Simulation summary

Al₂AsSb [R3m] was studied in r²SCAN, where its lattice constant a equals 4.192 Å, its lattice constant c equals 20.59 Å, its density equals 3.983 g/cm³, its mean distance to the nearest neighbour equals 2.519 Å, its shortest distance from Al to its first shell of neighbours equals 2.464 Å and its longest distance from Al to its first shell of neighbours equals 2.667 Å.
An ultrathin sheet of TiHf₃S₈ (both in-plane lattice constants changed by +2%) was studied in MACE-MPA-0+D3(BJ) (machine-learned potential) (remark: without LO-TO splitting), where its highest zone-center phonon frequency equals 341 cm-1.
Within PBE+D3(BJ), Bi₂Sb₂Se₃Te₃ [R3m] (under biaxial strain of +1% in the (0001) plane) is found to have an energy relative to the unstrained cell of 1.383 meV/atom and a mean in-plane stress, positive in tension of 0.752 GPa.
BiPTa₂O₄Te₄ [Cm] was studied in PW91 (remark: doubtful: the gap is so narrow that the bands may be inverted), where its hole mass (harmonic mean over directions) equals 0.247 m_e.
Within mBJ, Ge₅SnN₈ [Pm] is found to have a calculated smallest direct gap of 2.831 eV.
TlKTe [Pnma] was studied in PET-MAD-S 1.6 (machine-learned potential), where its volume equals 37.9 Å³/atom.
Zn₂PdPt [Pmmm] (under biaxial strain of +1% in the (001) plane) was studied in GGA-PBEsol, where its lattice constant a equals 2.874 Å, its lattice constant b equals 3.454 Å, its lattice constant c equals 5.649 Å, its density equals 12.80 g/cm³, its mean distance to the nearest neighbour equals 2.653 Å and its shortest distance from Pt to its first shell of neighbours equals 2.654 Å.
Ga₂InP₃ [P3m1] was studied in HSEsol, where its calculated band gap equals 1.83 eV.
PdIrGeSi [Pm] was studied in PET-OMat-S (machine-learned potential), where its volume equals 15.5 Å³/atom.
Within GGA-PBEsol, AlSc₃GaN₅ [Cm] is found to have a formation energy of -1.50 eV/atom.
Ni₂Fe [I4/mmm] was studied in GGA-PBE, where its net magnetic moment equals 1.30 μB/atom. Measurements on Ni2Fe (alloy, Fm-3m) find a saturation moment per atom of 1.444 μB (2 K, SQUID).
Within GGA-PBE, Mo₂N [R3̄m] (under biaxial strain of -2.25% in the (0001) plane) is found to have a volume of 11.8 Å³/atom. Experimentally, unstrained Mo2N (I41/amd) has a volume of 11.76 Å³/atom (diffraction).
Nb₂TaK₃O₉ [P4/mmm] was studied in SevenNet-0 (machine-learned potential), where its formation energy equals -2.55 eV/atom.
Within DFT-LDA, Ge₂CTe₆ [C222] (remark: doubtful: it includes the strain energy of another functional's geometry) is found to have a formation energy of 0.63 eV/atom.
Within GGA-PBE, NiCoO₂ [R3̄m] (under biaxial strain of +1.2% in the (112̄0) plane) is found to have a lattice constant a of 2.928 Å, a lattice constant c of 15.33 Å, a density of 6.637 g/cm³, a mean distance to the nearest neighbour of 2.096 Å, a shortest distance from Co to its first shell of neighbours of 2.112 Å and a longest distance from Co to its first shell of neighbours of 2.152 Å.
Within r²SCAN, a sheet of CoCl2 (+0.75% uniaxial strain along a shortest lattice vector) is found to have an ionization energy of 6.95 eV.
ThPd2H2 [P6/mmm] (on the lattice of ThNi2H2) was studied in SevenNet-0 (machine-learned potential) (remark: without LO-TO splitting), where its highest zone-center phonon frequency equals 1322 cm-1.
calcite-type GaBO₃ (under biaxial strain of -1.5% in the (0001) plane) was studied in GGA-PBE, where its volume equals 8.8 Å³/atom. When unstrained GaBO3 (R-3c) is measured, the volume is 8.53 Å³/atom (100 K, diffraction).
TaRe2 [I4/mmm] was studied in PET-OMat-S (machine-learned potential), where its formation energy equals -0.10 eV/atom.
Within PBE+D3(BJ), WSSe [R3m] is found to have a volume of 18.5 Å³/atom.
Within r²SCAN, Hg₂SrCd [Fm3̄m] is found to have a volume of 26.3 Å³/atom.
PtRu₂ [Immm] was studied in optB88-vdW, where its density of states within about 0.2 eV of the Fermi level equals 0.825 states/eV per atom and its mean Fermi velocity equals 4.915 10⁵ m/s.
BiLi₆RbO₆ [R3̄m] was studied in mBJ, where its mean electron effective mass equals 0.64 m_e.
Nb₂CN [R3̄m] (uniaxial strain ε = +1.6% along [0001]) was studied in PET-MAD-S 1.6 (machine-learned potential), where its lowest optical phonon at the zone centre (negative if imaginary) equals 152.6 cm⁻¹.